compound; symmetry; system; theory; remark; result; experiment
MnTiO₃; R3c, #161; under biaxial strain of -2.4% in the (0001) plane; DFT-LDA; -; largest local magnetic moment (spin contribution) 4.465 μB; unstrained MnTiO3 (R3c): ordered moment = 3.9 μB (for Mn, 2 K, neutron diffraction)
AgNiI4; C2; +3% shear strain between [010] and [100]; DFT (PBEsol); -; "largest local magnetic moment (spin contribution) 1.113 μB; energy relative to the unstrained structure 0.565 meV/atom; shear stress 0.203 GPa"; -
NiBa₃N₂O; P4/mmm, #123; -; r2SCAN+SOC; -; "largest local magnetic moment (spin contribution) 1.024 μB; maximum absolute local orbital moment 0.018 μB"; -
gadolinium oxychloride (GdOCl); P4/nmm, #129; uniaxial [001] strain of +3%, laterally clamped; DFT (PBEsol); -; "largest local magnetic moment (spin contribution) 6.781 μB; energy relative to the unstrained structure 3.464 meV/atom; tension-positive uniaxial stress 2.261 GPa"; -
AlGaIr₂Mn₂Ti₂; P4̄m2, #115; with the lattice vectors of Ti₂Mn₂Co₂GaAl; HSE06 hybrid DFT; -; largest local magnetic moment (spin contribution) 1.235 μB; -
NdNi4Cu; Cmmm; -1.5% biaxial strain in the (001) plane; DFT (PBEsol); -; "largest local magnetic moment (spin contribution) 2.874 μB; mean in-plane stress σ∥ (positive = tensile) -4.582 GPa"; -
MnHfF6; Fm-3m; spins parallel; r2SCAN0; -; largest local magnetic moment (spin contribution) 4.685 μB; -
thallium manganese fluoride (TlMnF₃); Pm3̄m, #221; -; DFT (PBEsol); -; "largest local magnetic moment (spin contribution) 4.477 μB; magnetocrystalline anisotropy energy (positive for an easy axis) 0.000 meV/atom; magnetocrystalline anisotropy energy per unit volume (positive values favor an easy axis) 0.000 MJ/m³; atomic orbital magnetic moment (most magnetic element) 0.000 μB"; ordered moment = 4.9 μB (for Mn, neutron powder diffraction)
Co₆Fe₃WV₂; R3m, #160; -; DFT (PBE); -; largest local magnetic moment (spin contribution) 1.840 μB; -
Cr₃K₂CsTe₆; C2/m, #12; antiferromagnetic order between adjacent (001) planes; DFT (PBEsol); -; "largest local magnetic moment (spin contribution) 2.870 μB; ΔE vs. ferromagnetic start -0.59 meV per Cr atom"; -
VLuNO; P4/mmm, #123; +4.5% biaxial (001) strain at constant perpendicular cell length; r2SCAN meta-GGA; -; "largest local magnetic moment (spin contribution) 2.451 μB; energy relative to the unstrained structure 58.92 meV/atom; mean in-plane stress σ∥ (positive = tensile) 16.37 GPa"; -
C₈H₂₈F₆N₂O₄V₂; P1̄, #2; pressure: 2 GPa; HSE06+D3(BJ); -; largest local magnetic moment (spin contribution) 1.047 μB; -
CuAu-I-type MnPt; -; under biaxial strain of +2% in the (100) plane; HSE03; -; largest local magnetic moment (spin contribution) 4.299 μB; unstrained MnPt (P4/mmm): ordered moment = 4.3 μB (powder, for Mn, 295 K, neutron diffraction)
C₁₄H₂₄N₂NiO₁₅P₄; C2/c, #15; pressure: 4 GPa; DD-r2SCANH; -; largest local magnetic moment (spin contribution) 1.791 μB; -
CoBaSe₂O₈; R3̄, #148; up-up-down magnetic order; optPBE-vdW; -; "largest local magnetic moment (spin contribution) 2.580 μB; ΔE with respect to the parallel-spin start 1.383 meV per Co atom"; -
NiYb₂BaO₅; Immm, #71; -0.75% [001] uniaxial strain; HLE17; 4f moments left out; largest local magnetic moment (spin contribution) 1.573 μB; -